Simulation summary

Within linear response in PBEsol, cubic AlLa3 in Pm-3m is found to have an electron-phonon coupling λ of 1.64. In experiments on AlLa3 (Pm-3m), the electron–phonon coupling constant is 0.88 (single crystal, by McMillan's formula, McMillan equation).

Within linear response in r²SCAN, BeB2 in Cmcm is found to have an electron-phonon coupling λ of 0.22.

cubic Mo7Si in Pm-3 was studied in linear response in PBEsol, where its electron-phonon coupling λ equals 0.85.

AlB2-type B2Nb (spin-orbit: if heavy) was studied in linear response in r²SCAN, where its electron-phonon coupling λ equals 0.81. When it is measured, the electron–phonon coupling constant is 0.36 (polycrystal, by McMillan's formula, McMillan formula from calorimetric Tc and Debye temperature).

Within linear response in r²SCAN, tetragonal DyMgSn in I4/mmm is found to have an electron-phonon coupling λ of 0.21.

trigonal C3NbTi2 in P-3m1 (spin-orbit: if heavy) was studied in linear response in r²SCAN, where its electron-phonon coupling λ equals 0.51.

Within linear response in PBEsol, tetragonal La2Mg2Y in I4/mmm is found to have an electron-phonon coupling λ of 0.75.

Within linear response in r²SCAN, tetragonal Mo2Tc in P42/mmc is found to have an electron-phonon coupling λ of 1.19.

Within linear response in r²SCAN, rhombohedral Pt2SiSr in R-3m is found to have an electron-phonon coupling λ of 0.56.

Within linear response in r²SCAN, antifluorite BBe2 (spin-orbit: if heavy) is found to have an electron-phonon coupling λ of 0.59.

cubic GaGeNb6 in Pm-3 was studied in linear response in r²SCAN, where its electron-phonon coupling λ equals 2.57.

Within linear response in r²SCAN, monoclinic O5Sc6 in C2/m is found to have an electron-phonon coupling λ of 0.74.